When Ba2Co3Sb2O2 in I4/mmm, #139 is calculated with HSE06 (remark: doubtful), the net spin moment is 0.26 Bohr magnetons per atom.

When ScNbO4 in P-4m2 is calculated with HSE06, the calculated smallest valence-to-conduction band gap at the same k-point is 3.547 eV. In experiments on ScNbO4 (P2/c), the optical gap is 4.8 eV (from a fit with excitons, not a Tauc plot, at room temperature, by diffuse reflectance, on a powder).

We ran PBEsol+DMFT on CoPt3 in P4/nmm, #129 (using the CoMn3 cell parameters) and found that its highest long-lived on-site d-electron moment in the paramagnetic (PM) phase is 0.382 Bohr magnetons, its largest instantaneous d-shell magnetic moment is 1.428 Bohr magnetons and its quasi-particle mass in units of the bare band mass is 1.304.

When BiY2FeO6 in R3, #146 is calculated with GW (G₀W₀@HSE06) (remark: not the ground state), the calculated band gap is 3.61 eV.

We ran MS-PBEl on BaZnIn in C2/m (remark: doubtful: it includes the strain energy of another functional's geometry) and found that its formation energy from the elements is -0.35 eV atom⁻¹.

We ran r²SCAN on Ti2MoRh in Pm-3m, #221 and found that its formation energy from the elements is -0.55 eV atom⁻¹.

We ran HSE06 on TbTe in Fm-3m, #225 ((110)-plane biaxial strain: -2%) and found that its net spin moment is 3.09 Bohr magnetons per atom.

We ran vdW-DF2 on PdCo2Pt5Ni2 in P2/m, #10 (uniaxially strained by -1% along [100]) and found that its net spin moment is 0.66 Bohr magnetons per atom.

We ran OFR2 on TaPd in P4/nmm, #129 ((001) biaxial strain, ε_∥ = +3%, ε_⊥ = 0) and found that its density of electronic states g(E) within roughly 0.2 eV on either side of the Fermi level is 0.573 states/eV per atom, its mean carrier speed at the Fermi energy is 4.301 10⁵ m/s, its E_strained − E_unstrained is 42.25 meV per atom and its avg. in-plane stress (+ = tension) is 13.15 GPa.

We ran GGA-PBEsol on RbLiGeF6 in P312 (+3% biaxial strain in the (11-20) plane) and found that its median optical transition energy is 15.14 eV, its E_strained − E_unstrained is 2.841 meV per atom and its avg. in-plane stress (+ = tension) is 1.341 GPa.

We ran GGA-PBEsol on Pb2CdBeS4 in P3m1 and found that its CBM effective mass is 0.92 mₑ.

We ran EAM (force field) on Fe2Co9Pd in P3m1, #156 and found that its lowest optical phonon frequency at Γ (imaginary shown as negative) is 31.07 1/cm.